First-principles data

1. monoclinic Al8GeIr2 (C2/m), (010)-oriented surface, 7.1 Å film: r2SCAN+SOC (remark: doubtful: it includes the strain energy of another functional's geometry) specific surface energy 1.30 J/m²
2. tetragonal O4RuTa (I4_1md), (110)-oriented surface, 7.2 Å film: PBEsol specific surface energy 1.55 J/m²
3. rhombohedral CCsO3 (R-3c), (11-20)-oriented surface, 8.9 Å film: BEEF-vdW (remark: doubtful: it includes the strain energy of another functional's geometry) specific surface energy 0.21 J/m²
4. cubic GeRu2Si (Fm-3m), (110)-oriented surface, 8.4 Å film: HSEsol calculated band gap 0.00 eV; vs experimental value: bulk RuSi0.5Ge0.5 (alloy, P213): band gap = 0.2 eV (electrical transport)
5. rhombohedral AgCaClSe (R-3m), Cd(Ag), 1 in 8: GAM (remark: doubtful: the moment doesn't fit the electron count, so bands are partly filled on this k-mesh) total spin magnetic moment of the cell 0.778 μB, largest single-site spin moment (m_max) 0.116 μB
6. monoclinic NaP2S6Sb (P2_1), Se(S) (site 5 of 6), 1 in 24: rSCAN calculated largest gap near E_F 2.428 eV, calculated highest occupied to lowest unoccupied eigenvalue gap 2.428 eV
7. cubic bismuth orthosilicate (I-43d), Mg(Si), 1 in 6: r²SCAN energy of substitution 6.20 eV
8. GaAl2N3 (Cc): r2SCAN+rVV10+SOC (remark: doubtful: it includes the strain energy of another functional's geometry) ΔH_f -1.34 eV atom⁻¹
9. orthorhombic Ge2IrPd (Pmn2_1), (010)-oriented surface, 11.1 Å film: r²SCAN calculated band gap 0.00 eV
10. orthorhombic AlCu2In2Ni2 (Amm2): PBEsol average DOS within approximately ±0.4 eV of the Fermi level 0.388 states/eV per atom
11. orthorhombic Al2Ga3In3N8 (C222), B(Al), 1 in 4: r²SCAN lattice parameter along the a axis 9.148 Å, lattice parameter b 9.293 Å, lattice constant c 4.591 Å, average of the 4 shortest interatomic distances from the doping site 1.664 Å, per-atom volume change ΔV/V_0 -2.970 %
12. tetragonal P3Pd4Sr2Zn (P-4m2), Cu(Pd) (site 1 of 3), 1 in 16: PBEsol average DOS within approximately ±0.4 eV of the Fermi level 0.455 states/eV per atom
13. monoclinic CoFe3P4 (Pm), neutral V(P) (site 3 of 4), 32-atom cell: PBEsol+DMFT max. long-lived d moment (PM state) 1.340 μB, largest instantaneous d-shell moment m_inst 1.986 μB
14. monoclinic InSbSe (Pm), ultrathin sheet, 4 layers: r2SCAN+D3(BJ) cleavage energy E_cl 0.31 J/m²
15. hexagonal cerium(III) bromide (P6_3/m), (10-10)-oriented surface, 13.8 Å film: PBEsol largest single-site spin moment (m_max) 0.988 μB
16. monoclinic BiHg2InSr (C2/m): rMGGAC average DOS within approximately ±0.4 eV of the Fermi level 0.255 states/eV per atom
17. tetragonal Al2MoRu3 (P4/mmm): OFR2 (remark: doubtful: it includes the strain energy of another functional's geometry) ΔH_f -0.46 eV atom⁻¹
18. hexagonal LaMg2Zn3 (P6/mmm): r2SCAN+SOC average DOS within approximately ±0.4 eV of the Fermi level 0.407 states/eV per atom
19. HfZrCTe (P-3m1), (11-20) surface, 3.5 Å film: HSE06 average DOS within approximately ±0.2 eV of the Fermi level 0.693 states/eV per atom
20. TiHf2TaSe8 (P2/m): PET-OMAD-S (machine-learned potential) (remark: doubtful: it includes the strain energy of another functional's geometry) ΔH_f -1.13 eV atom⁻¹
21. rhombohedral La2RuZn3 (R-3m), neutral V(La), 24-atom cell: r²SCAN average displacement of first-nearest-neighbor atoms away from the defect site -0.047 Å, largest displacement of a host atom 0.692 Å
22. rhombohedral Hf3S2SeTe3 (R3), ultrathin sheet, 4 layers: r²SCAN CBM depth below vacuum 4.72 eV
23. Br2FY, ultrathin sheet: HSE06 CBM depth below vacuum 3.25 eV
24. cubic Al3Fe2Si (Fd-3m), Ga(Al), 1 in 12: LDA average DOS within approximately ±0.4 eV of the Fermi level 0.585 states/eV per atom